{"formula": "Ca3Ni4Si2", "sg": "C2/m", "xc": "r2SCAN meta-GGA", "elastic constant C11 [GPa]": 116, "elastic constant C12 [GPa]": 44.6, "elastic constant C13 [GPa]": 45.1, "elastic constant C22 [GPa]": 177, "elastic constant C23 [GPa]": 62.0, "elastic constant C33 [GPa]": 129}
{"formula": "InAuAg2", "sg": "F-43m", "xc": "r2SCAN meta-GGA", "Im ε_inter at ħω = 0.5 eV": 53, "Im ε_inter at ħω = 0.75 eV": 38, "Im ε_inter at ħω = 1 eV": 11, "Im ε_inter at ħω = 1.25 eV": 5.0, "Im ε_inter at ħω = 1.5 eV": 2.7, "Im ε_inter at ħω = 2 eV": 5.1}
{"formula": "PtRh3Ru3", "sg": "P63/m", "xc": "r2SCAN meta-GGA", "450 nm reflectance [%]": 72, "550 nm reflectance [%]": 74, "633 nm reflectance [%]": 72, "650 nm reflectance [%]": 72}
{"formula": "W2La5O12", "sg": "C2/m", "xc": "r²SCAN+U", "absolute value of the spin moment μ_S at the W site (SOC included) [μB]": 0.18, "net spin moment with SOC [μB per formula unit]": 0.98}
{"formula": "ReGd2B6", "sg": "Pbam", "xc": "r2SCAN meta-GGA", "saturation magnetisation μ_0M_s [T]": 1.63, "spin polarization of the density of states at the Fermi level [%]": -1}
{"formula": "LiNaRb2O2", "sg": "Ibam", "xc": "HSE06 hybrid DFT", "computed VBM–CBM gap [eV]": 4.05}
{"formula": "PtPd2Rh", "sg": "P63/mmc", "xc": "r2SCAN meta-GGA", "ρλ product along the least favorable axis [×10⁻¹⁶ Ω m²]": 17.2}
{"formula": "Zn2Rh4MnHf", "sg": "P4/mmm", "xc": "r2SCAN meta-GGA", "remark": "metallic, and in good metals electrons carry most of the heat", "ratio of bulk to shear moduli (K/G)": 2.39, "longitudinal wave speed c_L [km s⁻¹]": 5.15, "speed of sound (transverse waves) [km s⁻¹]": 2.67, "v_m [km s⁻¹]": 2.99, "Debye characteristic temperature [K]": 366, "glass limit of κ_lat [W/mK]": 0.99}
{"formula": "Pd10Mg5Si16", "sg": "F-43m", "expt.": "volume 16.09 Å³/atom (diffraction)", "xc": "r2SCAN meta-GGA", "V/N [Å^3/atom]": 16.1}
{"formula": "UMgCsBr6", "sg": "P-31c", "xc": "r²SCAN+U", "average QTAIM atomic volume of Cs [Å³]": 40.7, "average QTAIM atomic volume of Mg [Å³]": 6.1, "average QTAIM atomic volume of U [Å³]": 23.1, "average QTAIM atomic volume of Br [Å³]": 42.5}
{"formula": "SnPd6Ba2Ge", "sg": "C2/m", "xc": "r2SCAN meta-GGA", "ρλ product along the least favorable axis [×10⁻¹⁶ Ω m²]": 24.6}
{"formula": "SnMg", "sg": "R-3m", "xc": "r2SCAN meta-GGA", "number of electrons in occupied 5s states per Sn atom": 1.8, "centre of gravity of the occupied Sn 5s states with respect to the Fermi energy [eV]": -7.23, "number of electrons in occupied 5p states per Sn atom": 3.4, "centre of gravity of the occupied Sn 5p states with respect to the Fermi energy [eV]": -2.72}
{"formula": "Cu2PdCa2", "sg": "Immm", "xc": "r2SCAN meta-GGA", "N(E_F) [per eV per atom]": 0.43}
{"formula": "RhTi3N", "sg": "Cmcm", "xc": "r2SCAN meta-GGA", "modulus of elasticity in shear [GPa]": 96.0, "elastic modulus (E) [GPa]": 248, "Poisson's ratio": 0.29, "ρ_calc [g/cm3]": 6.47, "bulk modulus [GPa]": 201, "universal anisotropy index A^U": 0.26}
{"formula": "SnZrHf2", "sg": "P4/mmm", "xc": "r2SCAN meta-GGA", "N(E_F) [per eV per atom]": 0.81}
{"formula": "IrZnF6", "sg": "R-3", "xc": "r²SCAN shifted to the HSE06 gap", "long-wavelength refractive index": 1.71, "optical dielectric constant": 2.92, "n(589 nm)": 1.92, "optical birefringence (λ → ∞)": 0.044, "Δn at 589 nm": 0.307, "lowest photon energy with direct absorption coefficient α_dir ≥ 1 μm⁻¹ [eV]": 2.12}